Computed values

Within r²SCAN, cubic CuS (cupric sulfide) (F-43m) (remark: without LO-TO splitting) is found to have a maximum zone-center phonon frequency (no LO-TO splitting) of 274 cm^-1. Experiment gives CuS (hexagonal, P63/mmc) a highest zone-centre phonon of 474 cm⁻¹ (film, Raman spectroscopy).
beta-tungsten monocarbide was studied in GGA-PBE, where its S-wave velocity of the polycrystalline material equals 3.289 km/s and its θD from elastic constants equals 499.2 K. In the lab, WC (P-6m2) shows a transverse speed of sound of 3980 m/s, or 3.98 km/s and a Debye temperature of 621 K (calorimetric, per gram-atom of alloy, low-temperature heat capacity).
Within r²SCAN, LiPbN (P42/mmc) is found to have a formation energy of 0.2 eV atom⁻¹.
Within HSE, orthorhombic HfTi3O8 (Immm) (+1.5% uniaxial strain along [010]) is found to have a computed smallest direct gap of 3.656 eV.
hexagonal RhCu (P-6m2) was studied in GGA-PBE, where its formation energy equals 0.1 eV atom⁻¹.
Within PET-OMAD-S (machine-learned potential), Ta2WC3 (C2/m) (+1% biaxial strain in the (001) plane) is found to have a total energy per atom referenced to zero strain of 3.237 meV atom⁻¹ and an average in-plane normal stress (+ tensile, − compressive) of 4.829 GPa.
cubic Fe (elemental iron) (Im-3m) (spins alternating (001) planes) was studied in RPBE, where its magnetic moment per atom equals 0.0 Bohr magnetons per atom. Measurements on Fe (Im-3m) find a saturation moment per atom of 2.22 μB (from saturation magnetisation).
Within LDA, rhombohedral Hg6Sb3As (R-3m) (remark: doubtful) is found to have a mean density of states in a window of roughly ±0.2 eV centred on EF of 0.504 states/eV per atom.